DFT results

HSE06 gives trigonal Li$_{2}$SnF$_{6}$ (space group P$\bar{3}$1m, trigonal) a calculated smallest direct gap of 7.611 eV.
HSE06 predicts that rhombohedral Sc$_{3}$IrO$_{6}$ (space group R$\bar{3}$, rhombohedral) has a calculated smallest direct gap of 3.865 eV.
PET-OMAD-S+D3(BJ) (machine-learned potential) predicts that triclinic TaNb$_{3}$P$_{8}$ (space group P1, triclinic) ((001) plane strained biaxially by +2.4%) has a volume of 15 Å³/atom.
PBEsol gives CsInCl3 (space group R-3) a density of 3.681 g/cm³, a mean distance to the nearest neighbour of 2.777 Å, a lattice constant a of 7.763 Å, a lattice constant c of 18.37 Å and a mean distance from the Cl site to its 2 nearest neighbours of 2.735 Å.
HSE06 gives Zr2RuGe2 (space group P4/mbm) a volume of 17 Å³/atom.
SCAN gives rhombohedral Ag$_{3}$AuSe$_{2}$ (space group R32, rhombohedral) (remark: doubtful: the gap is so narrow that the bands may be crossed or inverted) a calculated smallest direct gap of 0.599 eV. Experiment gives Ag3AuSe2 (I4132) a band gap of 0.9 eV (powder, diffuse reflectance).
rev-vdW-DF2 predicts that Sb₂AuTe₄ (space group P3m1) has a volume of 31 Å³/atom.
PBEsol gives YIr2In (space group P63/mmc) a volume of 19 Å³/atom.